Calculated properties

- Nowotny–Juza LiCdAs, spin-unpolarized: DFT-r2SCAN V/N 20.6 Å^3/atom
- U3BC2 in C2/m: DFT-r2SCAN V/N 14.0 Å^3/atom
- Re4CoSi in I422: DFT-r2SCAN V/N 13.4 Å^3/atom
- TlCdF3 in R-3c: DFT-HSE06 V/N 17.4 Å^3/atom
- HgWO4 in C2/c: DFT-r2SCAN V/N 13.7 Å^3/atom; vs expt.: volume = 13.47 Å³/atom (295 K, diffraction)
- Li3LaO in Cmcm: DFT-r2SCAN V/N 22.9 Å^3/atom
- LiAlTe2 in I-42d: DFT-PBE V/N 30.6 Å^3/atom
- Na4TlCl5 in C2/m: r2SCAN+rVV10 V/N 23.8 Å^3/atom
- NaMnCrF6 in R3: DFT-PBE V/N 13.8 Å^3/atom; vs expt.: NaMnCrF6 (P321): volume = 12.98 Å³/atom (diffraction)
- BaBiO2I in Cmcm: DFT-PBE V/N 26.3 Å^3/atom; vs expt.: volume = 24.69 Å³/atom (diffraction)
- MoIr3 in P63/mmc: DFT-PBE V/N 14.6 Å^3/atom; vs expt.: volume = 14.29 Å³/atom (diffraction)
- HfTaRu2 in Fm-3m, spin-unpolarized: DFT-PBE V/N 16.5 Å^3/atom
- MgH2P2O5 in P-4: DFT-PBE V/N 21.3 Å^3/atom
- Li3Mg5SnBi3 in R3m: DFT-HSE06 V/N 25.9 Å^3/atom
- Rb2KFeF5 in Imm2: r2SCAN+U V/N 18.7 Å^3/atom
- Ba3SrZn2W2O12 in R3m: DFT-r2SCAN V/N 13.2 Å^3/atom
- CuMn2SnSe4 in I-42m: DFT-PBE V/N 25.5 Å^3/atom
- CaBiF6 in R-3: DFT-r2SCAN V/N 17.7 Å^3/atom
- K2Tl2Al3F13 in P2_1/m: r2SCAN+rVV10 V/N 14.6 Å^3/atom
- hexagonal RhB, spin-unpolarized: DFT-r2SCAN V/N 10.5 Å^3/atom
- Mn7TeO12 in R-3: DFT-r2SCAN V/N 11.1 Å^3/atom
- CsLuSiS4 in C2/m: HSEsol V/N 27.7 Å^3/atom
- Sn(SeO3)2 in P2_1/c: DFT-r2SCAN V/N 15.0 Å^3/atom
- PtSnS in R3: r2SCAN+rVV10 V/N 19.3 Å^3/atom